Simulation summary

Formula; Space group; System; Method; Result; experiment
B20 NiSi; P213; -; WC; lowest optical phonon at the zone centre (negative if imaginary) 122.6 cm⁻¹; -
PdNiGe2Si2; R-3m; -; PBEsol; lowest optical phonon at the zone centre (negative if imaginary) 57.79 cm⁻¹; -
NiAs-type BaO; P6₃/mmc; (101̄0) in-plane biaxial strain of +2%; PET-OMAD-S+D3(BJ) (machine-learned potential); "lowest optical phonon at the zone centre (negative if imaginary) 81.38 cm⁻¹; mean lattice thermal conductivity at 300 K 4.124 W/(m K); lattice thermal conductivity across the c axis at 300 K 3.578 W/(m K); lattice thermal conductivity along the c axis at 300 K 5.218 W/(m K); mean lattice thermal conductivity at 300 K with a single isotope of each element 4.132 W/(m K)"; unstrained BaO (Fm-3m): thermal conductivity 2.3 W/(m K) (300 K), thermal conductivity 3 W/(m K) (ceramic, 298 K)
L12 TaCo₃; -; -; PBEsol; lowest optical phonon at the zone centre (negative if imaginary) 173.4 cm⁻¹; -
Al₃NP₂; P6₃mc; -; r2SCAN; lowest optical phonon at the zone centre (negative if imaginary) 64.94 cm⁻¹; -
Pt₃S₂ (platinum sulfide); R32; -; HISS; lowest optical phonon at the zone centre (negative if imaginary) 103.3 cm⁻¹; -
ordered In₀.₅Ga₀.₅P; R3m; -; PET-OMat-S (machine-learned potential); lowest optical phonon at the zone centre (negative if imaginary) 46.61 cm⁻¹; -
ordered Ba₀.₅Ca₀.₅As; P6̄m2; uniaxial strain ε = -2% along [11̄00]; PET-OMat-S+D3(BJ) (machine-learned potential); lowest optical phonon at the zone centre (negative if imaginary) 85.26 cm⁻¹; -
intermetallic MoPt₃; Pmmn; (100) in-plane biaxial strain of -1.6%; PBEsol; lowest optical phonon at the zone centre (negative if imaginary) 94.51 cm⁻¹; -
intermetallic Ni₂Cu₂Sn; I4mm; -; MACE-MPA-0 (machine-learned potential); lowest optical phonon at the zone centre (negative if imaginary) 107.0 cm⁻¹; -
CsMgI3; P63/mmc; -; r2SCAN; lowest optical phonon at the zone centre (negative if imaginary) 19.04 cm⁻¹; -
intermetallic Sc₃Ni₂Zn; P4/mmm; (100) in-plane biaxial strain of +2.4%; r2SCAN; lowest optical phonon at the zone centre (negative if imaginary) 90.87 cm⁻¹; -